Calculated properties

Q: What does MS2 give for YAlO3 (R-3c)?
A: The volume is 10.1 Å³ per atom.
As measured, YAlO3 (P63/mmc) has a volume of 12.34 Å³/atom (diffraction).

Q: What does DFT (PBE) give for tetragonal RuNiAl₂ (P4/mmm) (under biaxial strain of -0.8% in the (001) plane)?
A: The lowest optical phonon at the zone centre (negative if imaginary) is 162.4 cm⁻¹.

Q: What does DFT (PBE) give for InGa3Sb4 (R3m)?
A: The density is 5.317 g/cm³, the mean distance to the nearest neighbour is 2.711 Å, the lattice constant a is 4.475 Å, the lattice constant c is 43.81 Å and the mean distance from the Sb site to its 4 nearest neighbours is 2.741 Å.

Task: estimate the MACE-MPA-0 (machine-learned potential) result for orthorhombic CoFe (Pmm2) (under biaxial strain of -3% in the (001) plane).
Answer: volume 11.2 Å³ per atom
Measurements on unstrained CoFe (Pm-3m) find a volume of 11.66 Å³/atom (diffraction).